Calculated properties

PBEsol predicts that a neutral Cr_{Al} center in WCrFeAl [#216] (32-atom cell, from the pure elements) has a defect formation enthalpy ΔHf of 0.18 eV. PBEsol+SOC gives Mn substituting for Si in BaSi2 [P4332] (1 in 16) (remark: doubtful: the moment doesn't fit the electron count, so bands are partly filled on this k-mesh) a net spin magnetization integrated over the cell of 4.103 Bohr magnetons, a max. atomic spin moment ms of 3.516 Bohr magnetons and a largest absolute orbital contribution to an atom's magnetic moment of 0.023 Bohr magnetons. HSE06 predicts that the (001) surface of YTaN2O [Pnma] (11.0 Å film) has a theoretical electronic band gap of 2.94 eV. Experimentally, bulk YTaN2O (alloy, Pnma) has a band gap of 2.1 eV (diffuse reflectance). r²SCAN gives the Ag5Cu4 (010) surface [#42] (5.9 Å film) a density of states within about 0.2 eV of the Fermi energy of 0.338 states/eV per atom. PBEsol predicts that a Co_{Ir} center in fcc Ir [#225] (6.25% Co) has a lattice constant a of 3.813 Å, a mean dopant–neighbour distance over the 12 closest atoms of 2.682 Å and a relative change in mean atomic volume of -1.381 %. r²SCAN gives a neutral H interstitial in Y2RhPt5 [Pbam] (32-atom cell) a density of states within about 0.4 eV of the Fermi energy of 0.702 states/eV per atom. PBEsol gives a neutral O vacancy (next to 1 As and 1 Mn) in H2MnAsO5 [C2/c] (36-atom cell) (remark: not the ground state) a net spin magnetization integrated over the cell of 16 Bohr magnetons and a max. atomic spin moment ms of 3.286 Bohr magnetons. HSE06 predicts that the Zr6C3N2 (110) surface [#12] (4.7 Å film) has a theoretical electronic band gap of 0.00 eV. r²SCAN predicts that the LaPb (001) surface [#141] (22.1 Å film) has a density of states within about 0.2 eV of the Fermi energy of 0.540 states/eV per atom. PBEsol predicts that a neutral O_{i} center in LaZn5Ga7 [#5] (26-atom cell, from the pure elements) has a defect formation enthalpy ΔHf of -2.12 eV. MS-B86bl predicts that the Ca3Pd2Au (010) surface [#65] (14.8 Å film) (remark: doubtful: it includes the strain energy of another functional's geometry) has a surface energy γ of 0.68 J/m^2. PBEsol predicts that MgZr6Sn [#187] has a density of states within about 0.4 eV of the Fermi energy of 0.894 states/eV per atom.